Task: estimate the r2SCAN+U result for CdMn2O3 (Cmc21).
Answer: volume 14.3 Å³/atom

Task: estimate the r2SCAN result for RbNaLi2O2 (P4/nmm).
Answer: theoretical band gap 1.44 eV

Task: estimate the r2SCAN linear response, mean field result for Ba2CrRuO6 (P63mc) (transition: Curie).
Answer: mean-field Curie temperature by linear response 995 K

Q: What does r2SCAN+U give for MnPd2F6 (P42/mnm)?
A: The theoretical least direct gap is 1.51 eV.

Q: What does r2SCAN give for Ca4OF6 (P42/nmc)?
A: The magnetic moment is 0.00 μB/atom.

Q: What does r2SCAN+U give for Ba3Mn2O5 (I213)?
A: The volume is 20.9 Å³/atom.

Task: estimate the r2SCAN+U result for MnCrRh2O6 (P1).
Answer: density 6.59 g/cm³ and energy above competing phases 30 meV/atom

Task: estimate the r2SCAN result for Ba2BiH (R-3m).
Answer: density 5.72 g/cm³, energy above competing phases 219 meV/atom and cohesive energy 2.99 eV/atom

Q: What does HSE06 give for Cs2AgMoCl6 (Fm-3m)?
A: The theoretical band gap is 2.79 eV.

Q: What does r2SCAN+rVV10 give for PtI3Cl (Pc)?
A: The volume is 31.9 Å³/atom.

Q: What does r2SCAN give for Y3Pb (Pm-3m)?
A: The shear modulus is 32 GPa and the Young's modulus is 79 GPa.

Q: What does r2SCAN give for RbTlF4 (P21/c)?
A: The formation energy is -2.38 eV/atom.

Q: What does PBE give for LiY2B6 (P4/mbm)?
A: The formation energy is -0.43 eV/atom.

Q: What does PBE give for TaCo3B2 (Cmmm) (NM calculation)?
A: The bulk modulus is 287 GPa.

Q: What does r2SCAN give for double perovskite Ba2MgOsO6?
A: The largest atomic moment is 0.89 μB, the magnetisation is 0.18 T, the size of the spin polarisation at Fermi level is 100 % and the lead of parallel spins over the best other order is 17 meV per magnetic atom.

Task: estimate the PBE result for AgTiF6 (P-1).
Answer: formation energy -2.52 eV/atom

Task: estimate the PBE result for Ho3Ta2B10 (P6/mmm).
Answer: shear modulus 207 GPa and Young's modulus 472 GPa

When IrO2 (P42/mnm) is measured, the density is 11.72 g/cm³ (tetragonal) and the cohesive energy is 4.6736 eV per atom (tetragonal, 0 K).
Q: What does r2SCAN give for rutile iridium(IV) oxide?
A: The density is 11.70 g/cm³, the energy above competing phases is -249 meV/atom, the cohesive energy is 5.22 eV/atom and the states at Fermi level is 0.47 per eV per atom.

Q: What does PBE give for Lu6MoSb2 (P-62m)?
A: The formation energy is -0.51 eV/atom.

Experimentally, MnGe (B20 cubic, P213) has an ordered moment of 1.83 μB (for Mn, 10 K, neutron powder diffraction). Experimentally, MnGe (cubic B20 (FeSi type), P213) has a saturation moment per atom of 1 μB (ceramic, high-field magnetisation).
Task: estimate the r2SCAN result for MnGe (P4/mmm).
Answer: largest atomic moment 3.80 μB, magnetisation 0.00 T, size of the spin polarisation at Fermi level 0.0 % and lead of parallel spins over the best other order -146.7 meV per magnetic atom

Task: estimate the PBE result for MnV2F6 (P42/mnm).
Answer: theoretical band gap 0.77 eV

Q: What does r2SCAN give for Sc2Hf2Os2Cu (I4mm)?
A: The formation energy is -0.46 eV/atom.

Q: What does HSE06 give for KSc(C2O4)2·2H2O (P6222)?
A: The theoretical least direct gap is 5.20 eV.

Task: estimate the r2SCAN result for ZrSbO3F3 (R3).
Answer: formation energy -2.78 eV/atom